Calculated properties

SrEuCa<sub>2</sub>Mg<sub>2</sub>P<sub>2</sub>As<sub>2</sub> (No. 8) (superlattice with a 1 + 1 repeat) was studied in DFT-PBEsol, where its volume per atom equals 24.8 Å^3/atom.
Within SCAN+rVV10, Ba<sub>2</sub>ZrNbO<sub>6</sub> (No. 51) (superlattice with a 2 + 2 repeat) is found to have a volume per atom of 14.2 Å^3/atom.
Within DFT-r2SCAN, V<sub>4</sub>InGaC<sub>2</sub> (No. 164) (superlattice with a 2 + 2 repeat) is found to have a volume per atom of 12.5 Å^3/atom.
Within SevenNet-l3i5 (machine-learned potential), LiIrNiGa (No. 216) is found to have a volume per atom of 12.5 Å^3/atom.
Within DFT-r2SCAN, Zn<sub>2</sub>InGaP<sub>2</sub>O<sub>2</sub> (No. 6) (superlattice with a 2 + 2 repeat) is found to have a volume per atom of 16.7 Å^3/atom.
BaSbO<sub>3</sub> (No. 12) was studied in DFT-HSE06, where its volume per atom equals 15.1 Å^3/atom.
Ba2CuAgSb2 (P-3m1) (2 + 2 superlattice) was studied in DFT-HSE06, where its volume per atom equals 30.8 Å^3/atom.
Within DFT-PBEsol, NbSiC2 (Pmc21) is found to have a volume per atom of 11.6 Å^3/atom.
Within PET-OMat-S (machine-learned potential), Ni4Si (I4/m) is found to have a volume per atom of 10.7 Å^3/atom.
Within DFT-HSE06, MgSiAsP (P-4) (2 + 2 superlattice) is found to have a volume per atom of 22.0 Å^3/atom.
Within DFT-PBEsol, MnNiN (No. 18) (superlattice with a 2 + 2 repeat) is found to have a volume per atom of 9.2 Å^3/atom.
NbSeS (No. 160) (superlattice with a 1 + 1 repeat) was studied in vdW-DF3-opt1, where its volume per atom equals 20.2 Å^3/atom.
HfZrN<sub>2</sub> (No. 194) was studied in PET-OMat-S (machine-learned potential), where its volume per atom equals 12.0 Å^3/atom.
WIr<sub>2</sub>Ga (No. 123) was studied in DFT-PBEsol, where its volume per atom equals 14.3 Å^3/atom.
Within WC, NbNi (P4/mmm) is found to have a volume per atom of 13.8 Å^3/atom.
Sc<sub>2</sub>AuTl (No. 123) was studied in DFT-r2SCAN, where its volume per atom equals 21.2 Å^3/atom.
Ti<sub>6</sub>NiPt (No. 210) (superlattice with a 2 + 2 repeat) was studied in EAM (force field), where its volume per atom equals 16.7 Å^3/atom.
Within PET-MAD-S 1.6 (machine-learned potential), Al<sub>2</sub>NbVO<sub>8</sub> (No. 51) (superlattice with a 2 + 2 repeat) is found to have a volume per atom of 11.5 Å^3/atom.
Within EAM (force field), TaTiW<sub>2</sub> (No. 123) (superlattice with a 1 + 1 repeat) is found to have a volume per atom of 16.7 Å^3/atom.
NiAs-type titanium monosulfide was studied in DFT-r2SCAN, where its volume per atom equals 14.9 Å^3/atom. When TiS (P63/mmc) is measured, the volume is 15.18 Å³/atom (diffraction).
Within SevenNet-l3i5 (machine-learned potential), VPt (P4/mmm) is found to have a volume per atom of 14.3 Å^3/atom. Measurements on it find a volume of 14.08 Å³/atom (diffraction).
ZrRu<sub>2</sub>SiGe (No. 123) (superlattice with a 1 + 1 repeat) was studied in PET-OMAD-S (machine-learned potential), where its volume per atom equals 15.8 Å^3/atom.
SrCaGe<sub>2</sub>O<sub>6</sub> (No. 51) (superlattice with a 2 + 2 repeat) was studied in HISS, where its volume per atom equals 10.5 Å^3/atom.
Sr4CdInSi2 (Pmm2) (2 + 2 superlattice) was studied in DFT-PBEsol, where its volume per atom equals 30.8 Å^3/atom.
SrCaMgH<sub>6</sub> (No. 164) (superlattice with a 2 + 2 repeat) was studied in DFT-PBEsol, where its volume per atom equals 10.8 Å^3/atom.
BaSrCd<sub>2</sub>Sb<sub>4</sub> (No. 129) (superlattice with a 2 + 2 repeat) was studied in DFT-r2SCAN, where its volume per atom equals 31.2 Å^3/atom.
Within DFT-PBEsol, TiFe<sub>2</sub>Al (No. 123) is found to have a volume per atom of 11.9 Å^3/atom.
Within AM05, Ti<sub>3</sub>Si (No. 59) is found to have a volume per atom of 15.1 Å^3/atom.
Sc4RuCu2Ga (R-3m) was studied in SevenNet-0 (machine-learned potential), where its volume per atom equals 17.6 Å^3/atom.
Ti2Tc2NiPdAl2 (P-4m2) (1 + 1 superlattice) was studied in DFT-PBEsol, where its volume per atom equals 13.7 Å^3/atom.
Ti<sub>4</sub>CrWAl<sub>4</sub> (No. 83) was studied in DFT-r2SCAN, where its volume per atom equals 16.4 Å^3/atom.
ScRuGa (Imma) was studied in r2SCAN+rVV10, where its volume per atom equals 16.2 Å^3/atom.